VW2Si6 [Immm], (010) slab, 7.8 Å thick by DFT-PBEsol => surface energy γ 2.64 J/m2
ordered Mg0.2Hg0.6Zn0.2Te [Imm2], (100) slab, 6.8 Å thick by optB88-vdW => electron affinity 3.87 eV
orthorhombic Ni2Ge by PET-OMat-S (machine-learned potential) => average volume per atom 11.9 A^3/atom
ordered Ge0.25Si0.75O2 [Pmmm] by SevenNet-0 (machine-learned potential) => formation energy -2.37 eV per atom
α-TiCl3 [R-3], sheet, 2 ML by PBE+D3(BJ) => cleaving energy 0.24 J/m2
In4Al2P3Sb3 [P3m1], neutral Sb vacancy (next to 3 Al and 1 In), 36-site supercell by LAK (remark: doubtful: the moment doesn't fit the electron count, so bands are partly filled on this k-mesh) => M_tot per cell 0.802 Bohr magnetons, maximum spin magnetic moment on a single atom 0.082 Bohr magnetons
AuCuSn8 [C222], (010) surface, 11.7 Å film by DFT-PBE => surface energy γ 0.32 J/m2
ordered In0.6Ga0.4P [Imm2] by DFT-PBE => volumetric mass density 4.404 g/cc, ⟨dNN⟩ 2.454 Å, lattice constant a 4.078 Å, unit-cell parameter b 20.48 Å, c-axis length 5.767 Å, Ga–neighbour distance averaged over the 4 closest atoms 2.418 Å
AlBNP [P3m1], (11-20) slab, 9.5 Å thick by DFT-PBE => IP 5.04 eV
lonsdaleite (C) by PET-OMAD-S (machine-learned potential) => average volume per atom 5.6 A^3/atom; vs measured: volume 5.66 Å³/atom (diffraction)
ZrAlN2 [P-3m1] by DFT-PBEsol => near-Fermi-level density of states (DOS, window half-width ≈ 0.4 eV) 0.243 states/eV per atom
Ga2Al2N3P [P3m1], neutral Ga-on-Al antisite (next to 1 N), 32-site supercell by DFT-PBEsol => near-Fermi-level density of states (DOS, window half-width ≈ 0.4 eV) 0.061 states/eV per atom
Fe2PCl [P4mm], sheet, 2 ML by r2SCAN+rVV10 (remark: doubtful) => cleaving energy 0.48 J/m2
CaC2 [Cmcm], (001) surface, 4.8 Å film by DFT-PBE => ⟨dNN⟩ 1.744 Å, slab thickness d between the centres of the outermost atoms 3.529 Å, shortest interatomic contact 1.336 Å
ordered In0.4Ga0.4Al0.2Sb [C222_1] by PET-OMat-S (machine-learned potential) => formation energy -0.12 eV per atom
Al6As5P [Cm] by DFT-PBEsol => hole effective mass mh* harmonically averaged over directions 0.241 m0
IrPtSi2 [P2_1/m], neutral Ir vacancy, 32-site supercell by DFT-PBE => near-Fermi-level density of states (DOS, window half-width ≈ 0.4 eV) 0.188 states/eV per atom
fcc Ag, (001) slab, 8.3 Å thick by DFT-PBE => electron work function 4.16 eV; vs measured: work function 4.64 eV (fcc, single crystal, (001) face)
3R-Nb2CS2, sheet, 1 ML by PBE+D3(BJ) => electron work function 5.52 eV
AgHF2 [R-3m], (11-20) slab, 9.3 Å thick by DFT-PBEsol => electron affinity 4.10 eV
Pt2Si3 [P63/mmc], (0001) surface, 12.1 Å film by DFT-PBE => near-Fermi-level density of states (DOS, window half-width ≈ 0.2 eV) 0.305 states/eV per atom
BaSrCuO3 [Imm2] by SevenNet-l3i5 (machine-learned potential) => lowest zone-center optical phonon frequency (negative if imaginary) 96.61 cm-1
GaAlNSb [P2221] by MACE-MPA-0 (machine-learned potential) => formation energy -0.26 eV per atom
Pd3Zn [P63/mmc] by DFT-PBE => formation energy -0.30 eV per atom
YGe2TaO8 [I-4m2] by MACE-MPA-0 (machine-learned potential) => c44 71.53 GPa, highest phonon frequency at q = 0 for the cell used in the calculation 846.5 cm-1, isotropic Poisson ratio (VRH) 0.321, polycrystalline longitudinal elastic wave velocity vl 6.848 km s⁻¹, speed of sound (shear waves, polycrystal) 3.517 km s⁻¹, Debye temperature (elastic) 508.1 K
ordered Sc0.5In0.5N [P4/mmm], (110) slab, 11.4 Å thick by vdW-DF-cx (remark: doubtful: it includes the strain energy of another functional's geometry) => surface energy γ 1.22 J/m2
LiFe2ZnAs2 [Pmma] by DFT-PBEsol => average volume per atom 13.9 A^3/atom
TiCo [Pm-3m], (110) surface, 16.6 Å film by DFT-PBEsol => electron work function 4.17 eV
LaPt2Si2 [P4/nmm] by DFT (r2SCAN) => formation energy -1.19 eV per atom
InScO3 [P6_3/mmc], neutral O vacancy (3-fold site), 30-atom cell, chemical potentials of the pure elements by SevenNet-l3i5+D3(BJ) (machine-learned potential) => ΔEf 6.50 eV
MoGeSi [Pmn21] by PET-OMat-S (machine-learned potential) => formation energy -0.24 eV per atom
Al6NP2As3 [Cm] by DFT (LDA) => hole effective mass mh* harmonically averaged over directions 0.315 m0